Calculated properties

Calculations on TiW [R-3m] with DFT-r2SCAN yield a calculated density of 11.66 g cm⁻³, a mean nearest-neighbor separation of 2.848 Å, a unit-cell edge length a of 2.848 Å, a length of lattice vector c of 14.09 Å and a minimum W–neighbor distance d_min of 2.848 Å.
With HSE06@PBE, we obtain for AlTaO4 (aluminum tantalum oxide) [Cmmm] a calculated minimum vertical band gap of 3.776 eV.
With DFT-PBE, we obtain for Nb3MoCo12 [P4/mmm] (+2% biaxial strain in the (001) plane) an average DOS within approximately ±0.4 eV of the Fermi level of 1.063 states/eV per atom, a strain-induced change in total energy of 10.71 meV/atom and an average in-plane normal stress (+ tensile, − compressive) of 7.152 GPa.
Calculations on Ag3VO4 (silver vanadium oxide) [C2/c] ((001) biaxial strain, ε = -2.25%) with DFT-PBEsol yield a calculated energy band gap of 0.77 eV.
Calculations on cubic Laves phase Pt2Na with DFT-r2SCAN yield a compression modulus of 139 GPa.
Calculations on cubic perovskite PbSnO3 [Pm-3m] with PET-OMAD-S (machine-learned potential) (remark: without LO-TO splitting) yield a highest-frequency Γ mode without LO–TO splitting of 666 cm⁻¹.
With DFT-PBE, we obtain for BaSc2NbO6 (barium scandium niobium oxide) [R32] an average DOS within approximately ±0.2 eV of the Fermi level of 0.503 states/eV per atom.
Calculations on fluorite-type NiSi2 (uniaxially strained by +1.5% along [001]) with PET-MAD-S 1.6 (machine-learned potential) yield a volume of 13.0 Å³ per atom. When unstrained NiSi2 (Fm-3m) is measured, the volume is 13.17 Å³/atom (diffraction).
Calculations on bcc Fe (pressure: 6 GPa) with DFT-PBE yield an average DOS within approximately ±0.2 eV of the Fermi level of 0.933 states/eV per atom, a mean Fermi velocity ⟨v_F⟩ of 4.019 10⁵ m/s, a spin polarization ratio near the Fermi energy of 47.64 %, a largest single-site spin moment (m_max) of 2.249 μ_B, a Drude plasma energy ħω_p averaged over directions of 6.743 eV and a directionally averaged resistivity–mean free path product of 5.412 10⁻¹⁶ Ω m². When Fe (Im-3m) at ambient pressure is measured, the ordered moment is 2.2 μB (for Fe, polarized neutron diffraction) and the plasma energy is 4.1 eV.
With DFT (LDA), we obtain for ZrSnO4 (zirconium tin oxide) [P-3m1] ((0001) biaxial strain, ε_∥ = +1.5%, ε_⊥ = 0) a calculated minimum vertical band gap of 2.014 eV.
Calculations on AgWO3 (silver tungsten oxide) [Pm-3m] with DFT-PBEsol yield a ΔH_f of -1.46 eV/atom.
Calculations on TiInP2 (titanium indium phosphide) [P4/mmm] with DFT-r2SCAN yield a calculated density of 5.048 g cm⁻³, a mean nearest-neighbor separation of 2.596 Å, a unit-cell edge length a of 3.671 Å, a length of lattice vector c of 5.483 Å and a ⟨d⟩ from the Ti site to its 6 NNs of 2.644 Å.
With DFT-r2SCAN, we obtain for intermetallic NiCuAl2 [P4/mmm] a compression modulus of 156 GPa.
With SevenNet-l3i5 (machine-learned potential), we obtain for LuGe2 (lutetium germanide) [Cmmm] ((100) biaxial strain, ε = +2%) (remark: doubtful: it relaxed to a cell whose proportions differ from the given one's by over 8%) a strain-induced change in total energy of 4.809 meV/atom and an average in-plane normal stress (+ tensile, − compressive) of 1.849 GPa.
Calculations on ScAlO3 (scandium aluminum oxide) [R32] with SevenNet-0 (machine-learned potential) yield a compression modulus of 196 GPa. Experimentally, ScAlO3 (Pnma) has a bulk modulus of 218 GPa (isothermal equation of state from diffraction to 5.2 GPa).
With DFT-r2SCAN, we obtain for NiFeBP [Pm] an average DOS within approximately ±0.2 eV of the Fermi level of 0.511 states/eV per atom.
Calculations on BaSn2PAs [P4mm] (at 1.5 GPa) with DFT-r2SCAN (remark: doubtful) yield an average DOS within approximately ±0.2 eV of the Fermi level of 0.387 states/eV per atom.
Calculations on SnZnO2 (tin zinc oxide) [P4mm] (pressure: 4 GPa) with HSE06@PBE yield a calculated energy band gap of 1.40 eV.
Calculations on Ag2As2S3Te3 [Cm] with DFT-PBE yield a unit-cell edge length a of 10.92 Å, a unit-cell parameter b of 8.268 Å, a length of lattice vector c of 8.480 Å, a calculated density of 4.569 g cm⁻³, a mean nearest-neighbor separation of 2.478 Å and a conventional unit cell angle β of 126.7 °.
Calculations on Sn7Si5 (tin silicide) [P3m1] (pressure: 1 GPa) with DFT-PBEsol yield a volume of 27.5 Å³ per atom.
With DFT-r2SCAN, we obtain for ZrTiSe4 (zirconium titanium selenide) [P2/m] a calculated energy band gap of 0.00 eV.
With PET-MAD-S 1.6 (machine-learned potential), we obtain for Nb3TiN4 (niobium titanium nitride) [P-6m2] a volume of 10.6 Å³ per atom.
Calculations on B2NP [P-6m2] (pressure: 4.5 GPa) with rev-vdW-DF2 yield an electron band mass of 0.10 m_e.
Calculations on intermetallic TiTaW [Imma] (uniaxially strained by -1.2% along [001]) with EAM (force field) yield a strain-induced change in total energy of 1.279 meV/atom and a tension-positive uniaxial stress of -1.858 GPa.